free pair of neutral lithium and scandium atoms, collision: head-on, energy: CM frame, electronic state: lowest found | scalar-relativistic PBE0 (remark: not checked against measurements) | classical turning point at 1000 eV 0.2512 Å | classical turning point at 3000 eV 0.1353 Å
N dangling-bond defect (two Si back bonds) near the nitrogen-incorporated SiO2/Si(001) interface, 1.9 Å into the amorphous SiO2 from interface 2, total charge 0, reaction: N-H → bare N + H on a nearby anion | HSE06 (remark: one path at one site in one model; not checked against measurements) | E_TS − E_IS 3.12 eV | activation energy of the reverse reaction 0.65 eV | E_FS − E_IS 2.48 eV
the reaction MoF6(g) + 3 CH3CH2OH(g) → Mo(s) + 3 CH3CHO(g) + 6 HF(g) | CCSD(T) with measured sublimation enthalpies | ΔH_rxn(298 K) 1.16 eV
InGaZnO4 (amorphous, low density, 4.75 g/cm³), O atom (bonded to 2 In and 1 Zn; 3.57 Å from the defect) at interstitial H (charge -1; as H on metal; nearest metals In at 1.8 Å, Ga at 3.0 Å, Ga at 3.0 Å, In at 3.0 Å and Zn at 3.1 Å) | r2SCAN (remark: not checked against measurements; a learned potential made the glass; usually not the lowest form at this charge; without the cell's charged background, about 0.2 eV higher per unit of positive charge; with the core hole its sign may differ) | initial-state O 1s core-level shift (CLS) from the mean O binding energy in the defect-free film -0.97 eV | initial-state O 1s core-level shift (CLS) from the same atom's binding energy in the pristine structure 0.00 eV
loss of C2H4 from AlBr3(C2H4) to give AlBr3 in the gas phase | r2SCAN-D4//ωB97X-D3(BJ) (remark: not checked against measurements) | ΔE_diss(0 K) 0.53 eV
Ti in place of one Cu atom 3.6 Å below the Cu(100) surface | RPBE on rescaled rev-vdW-DF2 geometries (remark: the same calculation in rev-vdW-DF2 missed its lab check on pure metals) | substitutional formation energy E_form (Ti supplied by solid titanium, Cu removed to solid copper) 0.19 eV | E_segr from a like site at 5.4 Å depth to this site (negative if exothermic) 0.07 eV
Co1 Si2 [No. 225], fluorite-type structure, under a constant hydrostatic pressure of 8 GPa, in shear on (001) along [110], other stresses relaxed, stress and strain counted from the hydrostatic state | r2SCAN (remark: past the first instability in r2SCAN) | lowest phonon frequency on a small supercell's q-grid at shear strain γ = 14% (zone-center acoustic modes omitted, negative for an unstable mode) -2.19 THz | lowest phonon frequency on a small supercell's q-grid at shear strain γ = 15.8% (zone-center acoustic modes omitted, negative for an unstable mode) -2.43 THz | lowest phonon frequency on a small supercell's q-grid at shear strain γ = 21% (zone-center acoustic modes omitted, negative for an unstable mode) -3.07 THz | lowest phonon frequency on a small supercell's q-grid at shear strain γ = 35% (zone-center acoustic modes omitted, negative for an unstable mode) -4.99 THz
monoclinic HfO2 [P21/c], In on Hf's site next to interstitial H, charge 0, C1 symmetry, local vibrational mode: the highest of 2, mainly a stretch of O-H | r2SCAN | Δω_harm (H→D at the defect) -975.1 cm^-1 | harmonic H/D frequency ratio with the defect's H replaced by D 1.375 | harmonic isotopic shift on replacing ¹⁶O with ¹⁸O at a site 0.97 Å from the defect's H -11.2 cm^-1
4H-SiC [P63mc], B on C's site next to interstitial O, 4H polytype, charge -1, Cs symmetry, local vibrational mode: the highest of 2, shared by the defect's O and B | PBEsol at r2SCAN's lattice | harmonic vibrational wavenumber 1248 cm^-1
the reaction RhH(CO)4(g) + 9/4 O2(g) → Rh(s) + 4 CO2(g) + 1/2 H2O(g) | ωB97M(2) with measured sublimation enthalpies (remark: the same calculation in ωB97M-V missed its lab check) | ΔH_rxn(298 K) -11.49 eV
gas-phase reaction Mo(OEt)6 → Mo(OH)(OEt)5 + C2H4 | transition-state theory on ωB97M-V//PBE0-D3(BJ) (remark: not checked against measurements) | common logarithm of the unimolecular rate coefficient in the high-pressure limit (s⁻¹), 200 °C -14.3 | common logarithm of the unimolecular rate coefficient in the high-pressure limit (s⁻¹), 300 °C -9.4 | common logarithm of the unimolecular rate coefficient in the high-pressure limit (s⁻¹), 400 °C -5.9
N1 Ta1 [No. 187], WC-type, (0001)[1-100] shear, other stress components relaxed | PBEsol | Cauchy shear stress at 15.4% shear strain 28.6 GPa | Cauchy shear stress at 17.5% shear strain 27.7 GPa | Cauchy shear stress at 21% shear strain 24.7 GPa
conversion of surface-bound SiCl3OC(CH3)(CHC(CH3)(O)) to surface-bound SiCl2OC(CH3)(CHC(CH3)(O)) plus one Cl adatom on the silicon-terminated (011) face of MnP-type RhSi (b the shortest axis, c the longest) | harmonic transition-state theory on rev-vdW-DF2 (remark: this method missed its lab check on barriers; a lower, chelated state may have been missed) | log10 of the forward rate constant in s⁻¹ at 200 °C 3.6 | log10 of the forward rate constant in s⁻¹ at 300 °C 5.1 | log10 of the forward rate constant in s⁻¹ at 400 °C 6.2
hydrogenated amorphous silicon carbonitride (a-SiCN:H, 39 at.% H, Si36N22C28H54 cell), reaction Si-N + HBr → Si-Br + H-N of one molecule with one Si-N bond, a single 1.77 Å bond taken as typical, Si under attack has 3 Si–N and 1 Si–C bonds, leaving N bridges 3 Si with angles of 118° and 122° to the attacked bond | r2SCAN on r2SCAN+rVV10 geometries (remark: barely checked against measurements; the glass is a bond-switching model; probably about 0.2 eV too low, to judge by coupled cluster on molecules; the highest of 2 saddles) | energy of the activated complex relative to the free gas and the bare glass 0.45 eV
amorphous In-Ga-Zn oxide (In:Ga:Zn = 2:1:3), Zn atom (with a share of the trapped electrons; neighbours O at 1.93, 2.03 and 2.17 Å; nearest metal Zn at 2.41 Å; 2.7 Å from the defect) at interstitial H (charge -1; as a hydroxyl; nearest metals Zn at 2.3 Å, Zn at 2.4 Å, Zn at 2.5 Å, In at 2.5 Å and Zn at 2.7 Å) | r2SCAN ΔSCF (remark: not checked against measurements; a learned potential made the glass; it may ionize in a larger cell; metals trap two of the electrons, and in HSE06 such forms are almost never as stable as charge +1; includes a lasting rearrangement of the glass; without the cell's charged background, about 0.2 eV higher per unit of positive charge) | core-electron binding energy shift ΔCEBE of Zn 2p from the Zn mean in the defect-free film -0.15 eV
cyclo[CH2CH2CH2CH2CH2]* → cyclo[CH2CH2CH2CH2CH]* + H* on W(110) | optB88-vdW//rev-vdW-DF2 (remark: not checked against measurements) | Δ_rE for separately adsorbed species -0.52 eV
zinc-blende GaAs, Cl_{As} | r2SCAN with HSE06 band edges | ZPL energy for hole capture by the 0 charge state 0.91 eV | relaxation energy E_rel (hole capture, initial charge 0) 0.92 eV | mean phonon energy E_ph for capture of a hole by the 0 charge state 5 meV | lower bound on the electron–phonon coupling strength (Huang–Rhys S) for hole capture at defect charge 0 169.1 | classical barrier for nonradiative hole capture in charge state 0 0.00 eV
Cu2O(100) with 5.6×10¹⁴ cm⁻² bridging OH (copper native oxide model), reaction O-H* + Ru(dmpd)2 → O-Ru(dmpd)* + Hdmpd (Ru(dmpd)2 = bis(2,4-dimethylpentadienyl)ruthenium), 1.43 nm² surface unit cell, gas-phase pressure of 10 Pa | transition-state theory on rev-vdW-DF2//r2SCAN+rVV10 (remark: not checked against measurements) | E_A (Arrhenius) for volatile product desorption at 250 °C 0.81 eV | log10 of the desorption rate constant of the gaseous product in s⁻¹ at 250 °C 11.6
wurtzite Al0.75Sc0.25N with Ga on 33.3% of the cation sites, stress-free, one quasi-random Al20Ga16Sc12N48 cell, uniform polarization reversal through the layered hexagonal structure | r2SCAN (remark: the same calculation in r2SCAN+rVV10 missed its lab check; real films switch at far lower fields) | E_c (intrinsic, max. path slope, forward) 24.4 MV/cm | backward intrinsic coercive field (maximum-slope estimate from the switching path) 24.0 MV/cm
gas-phase reaction Si(tBu)F3 → SiHF3 + Me2C=CH2 | transition-state theory on CCSD(T)//PBE0-D3(BJ) (remark: not checked against measurements) | common logarithm of the unimolecular rate coefficient in the high-pressure limit (s⁻¹), 200 °C -26.0 | common logarithm of the unimolecular rate coefficient in the high-pressure limit (s⁻¹), 300 °C -19.1 | common logarithm of the unimolecular rate coefficient in the high-pressure limit (s⁻¹), 400 °C -14.3
wurtzite AlN, C_{Al}, most stable configuration of each charge state | r2SCAN (remark: not checked against measurements) | (+1/0) defect level above the top of the valence band 3.21 eV | shift per unit pressure of the (+1/0) defect level measured from the valence band edge, E_T − E_V 37 meV/GPa | pressure coefficient of E_C − ε(+1/0) 5 meV/GPa
third intermediate in the aqueous cleavage of the Si-O bond of Si(OH)F2-OSiH3 (a cluster model of SiO2) by F⁻, 6 further explicit waters, etchant at 1 mol/L, associative path; at this point: adduct | B3LYP-D4/C-PCM | Si–O distance to the leaving group 1.806 Å
monoclinic ZrO2 [P21/c], Ti on Zr's site, charge -2, spin 1, about C1 symmetry | HSE06 | total spin population on the O atoms 0.26 electrons | total spin population on the Ti atoms 1.58 electrons | total spin population on the Zr atoms 0.15 electrons
gaseous WO2Br2, name: dibromodioxotungsten | ωB97M-V//ωB97X-D3(BJ) | weight of W-centered 5d orbitals in the relaxed anion's excess-electron orbital 60 % | weight of Br-centered 4p orbitals in the relaxed anion's excess-electron orbital 20 % | weight of O-centered 2p orbitals in the relaxed anion's excess-electron orbital 10 % | weight of W-centered 6s orbitals in the relaxed anion's excess-electron orbital 5 % | fraction of the relaxed anion's excess-electron orbital outside the occupied free-atom shells 4 % | root-mean-square (RMS) radius of the orbital occupied by the extra electron in the geometry-optimized anion 1.8 Å
otherwise H-covered Si(110), reaction AsH2C(CH3)3(g) → AsHC(CH3)3* + H* (dissociative adsorption) at two bonded surface atoms (bare Si and bare Si), 1.25 nm² cell | rev-vdW-DF2//r2SCAN+rVV10 (remark: not checked against measurements) | E_ads before reaction (negative = bound) -1.08 eV | reaction energy from separated reactants to product -2.12 eV | product energy referenced to the separated reactants, at the energetically preferred site found -2.48 eV
decomposition of chemisorbed or physisorbed Ti(NH3)Cl2 to surface-bound Ti(NH2)Cl2 and H on N/Ti-terminated TiN(100) | optB88-vdW//rev-vdW-DF2 (remark: this method puts whole depositions too far uphill) | Δ_rE for separately adsorbed species -0.40 eV
bare, unpassivated (110) RuAl, C atom (bonded to 3 F and C) of intact adsorbed CF3COOH, adsorbed at a surface density of 1.00 × 10¹⁴ per cm² | PBEsol ΔSCF on r2SCAN+rVV10 geometries (remark: not checked against measurements) | C 1s core-level shift relative to C bonded to 3 F and one C in gas-phase CF3COOH after adding the work function of the adsorbate-free surface -2.58 eV
gas-phase dissociative ionization e⁻ + Ga(allyl)Me → Ga(allyl) + CH3⁺ + 2 e⁻ | CCSD(T)//ωB97X-D3(BJ) (remark: not checked against measurements) | reaction threshold energy from thermochemistry at 0 K 10.98 eV
gaseous W(NtBu)2(NMe2), name: bis(tert-butylimido)(dimethylamido)tungsten | ωB97M-V//ωB97X-D3(BJ) | weight of W-centered 5d orbitals in the relaxed anion's excess-electron orbital 64 % | weight of W-centered 6s orbitals in the relaxed anion's excess-electron orbital 32 % | root-mean-square (RMS) radius of the orbital occupied by the extra electron in the geometry-optimized anion 1.7 Å
NiBr2 [R-3m] | r2SCAN+rVV10//rev-vdW-DF2 (remark: open d shells are described poorly without a U; only collinear orders in a small cell were searched) | total magnetic moment per formula unit 0.00 μ_B | highest magnetic moment on any atom 1.53 μ_B; vs expt.: ordered moment 2 μB (for Ni)
RP Sr2TiO4, (001)-oriented film under +1% biaxial strain, space group I4/mmm, axes of the ideal Ruddlesden-Popper cell with a ≤ b, single domain, 0 K, constant strain | LDA (remark: the same calculation in r2SCAN+rVV10 missed its lab check) | mean zero-frequency dielectric permittivity ε(0) 82.0 | total (electronic + ionic) out-of-plane dielectric constant 17.6 | static relative permittivity along the a axis 114 | total (electronic + ionic) dielectric constant along b 114 | static dielectric constant along c 17.6
aqueous cleavage of the Si-N bond of Si(SiH3)(NH2)2-NHSiH3 (a cluster model of silicon-rich nitride) by H3PO4, 3 additional explicit water molecules, 1 M etchant, associative mechanism | r2SCAN-D4/SMD//B3LYP-D4 (remark: this method missed its lab check; the change with temperature is unreliable; probably overstates the barrier, as another protonated group would leave first; ωB97M-V's Si-N barriers are far below those from measured etch rates) | log10 of the per-bond transition state theory rate in s⁻¹ at 80 °C in 1 M etchant 3.9 | log10 of the per-bond transition state theory rate in s⁻¹ at 160 °C in 1 M etchant 5.3